Calculated properties

Within PET-OMat-S (machine-learned potential), Pt5ZnAl2 in Cmmm, #65 is found to have a frequency of the lowest Γ-point optical mode (negative values denote imaginary frequencies) of 32.99 cm^-1.
Within HSE06, La2CuO4 in I4/mmm (on the lattice of Gd2CuO4) is found to have a calculated electronic band gap of 0.00 eV.
CdO in P3m1 was studied in rev-vdW-DF2, where its cell volume per atom equals 16.7 Å^3/atom. In the lab, CdO (Fm-3m) shows a volume of 12.94 Å³/atom (diffraction).
C3H5NTe2 in P-1, #2 (at 4 GPa) was studied in r2SCAN+D3(BJ), where its orientationally averaged effective hole mass (harmonic average) equals 0.741 mₑ.
MgZnGa in I4mm, #107 was studied in PBEsol, where its density of states N(E) averaged over approximately E_F ± 0.2 eV equals 0.369 states/eV per atom, its elastic tensor component C11 equals 51.21 GPa, its elastic tensor component C12 equals 65.22 GPa, its elastic tensor component C13 equals 53.22 GPa, its elastic tensor component C33 equals 64.28 GPa and its elastic tensor component C44 equals 15.18 GPa.
Co2NiSn in P4/mmm was studied in optB86b-vdW, where its net magnetic moment μ equals 0.53 μ_B/atom.
MgNb2O6 in P-31m, #162 (lattice parameters set to MgV2O6 values) was studied in PBEsol, where its calculated minimum vertical band gap equals 3.207 eV. Experiment gives unstrained MgNb2O6 (Pbcn) an optical gap of 4.2 eV (single crystal, 15 K, optical absorption edge).
CaBi2SnO6 in R3, #146 was studied in DD-r2SCANH, where its calculated electronic band gap equals 4.69 eV.
Within HSE06, Ni5In3 in Cmmm, #65 (-1.6% (010) biaxial strain) is found to have a cell volume per atom of 13.8 Å^3/atom.
ordered Ag2Si0.5Ge0.5S3 in Cm, #8 (at 2 GPa) was studied in HSE06, where its calculated electronic band gap equals 1.96 eV.
α-TiAu (ε_biax = +2% in the (001) plane, all other strains zero) was studied in PBEsol, where its density of states N(E) averaged over approximately E_F ± 0.2 eV equals 0.548 states/eV per atom, its Fermi velocity averaged over the Fermi surface equals 3.816 10⁵ m/s, its ΔE vs. the undeformed cell equals 13.34 meV per atom and its direction-averaged in-plane stress σ_ip (positive for tension) equals 6.247 GPa.
Within r2SCAN, Ga4NPAs2 in P-4m2 is found to have an elastic tensor component C33 of 141.5 GPa, an elastic tensor component C44 of 68.68 GPa, an isotropic Poisson ratio (VRH) of 0.247, an empirical Vickers hardness estimate of 8.557 GPa, a v_L (polycrystal) of 5.686 km/s and a transverse acoustic velocity v_T in polycrystalline form of 3.296 km/s.